Calculated properties

ordered Zr2Sn0.25Ge0.75 in No. 107 by r²SCAN => volume 20.9 Å³ per atom
BeMg3TeS3 in R3m by GGA-PBEsol (remark: without LO-TO splitting) => highest zone-center phonon 477 cm⁻¹
AgCrTe4 in No. 10 by optPBE-vdW (remark: not the ground state) => computed band gap 0.00 eV
Cu2HgSnS4 in I-42m by r²SCAN => density 5.592 g/cm³, mean distance to the nearest neighbour 2.357 Å, lattice constant a 5.588 Å, lattice constant c 10.93 Å, mean distance from the Hg site to its 4 nearest neighbours 2.570 Å; vs lab value: density = 5.66 g/cm³ (tetragonal, from X-ray cell), a = 5.57 Å
MgCa2N6C6O6 in No. 148 by LAK (remark: doubtful: it includes the strain energy of another functional's geometry) => formation energy -1.35 eV per atom
Pt6TiHf2Sr3 in No. 65 by r²SCAN => mean distance from Ti to its 8 nearest neighbours 2.730 Å
Cd5S4Te in P3m1 by r²SCAN (remark: doubtful: two programs disagree under PBEsol) => volume 27.2 Å³ per atom
NiC2N2SeS in No. 8, +1.5% uniaxial strain along [010] by TASK => computed band gap 1.19 eV
In2Al2PAs3 in P3m1, -1.2% biaxial strain in the (10-10) plane by r²SCAN => lowest optical phonon at the zone centre (negative if imaginary) 41.90 cm⁻¹
ordered Ga0.25Al0.75P0.75As0.25 in No. 6 by r²SCAN => volume 21.0 Å³ per atom
ordered CuIn0.5Al0.5S2 in No. 121, -3% uniaxial strain along [001] by HSE => computed band gap 1.75 eV
FeMn2CrTi2 in No. 12 by r²SCAN+rVV10 (remark: doubtful) => magnetic moment 0.57 μB per atom
IrCsTe2 in No. 194 by r²SCAN => lattice constant a 4.157 Å, lattice constant c 16.54 Å, density 7.786 g/cm³, mean distance to the nearest neighbour 2.970 Å
NiAlP in No. 139 by LDA => volume 12.8 Å³ per atom
MnV3 in No. 123 by PET-OMat-S (machine-learned potential) => formation energy -0.17 eV per atom
ordered Ga0.5Al0.5N in No. 8 by SevenNet-0 (machine-learned potential) => volume 11.2 Å³ per atom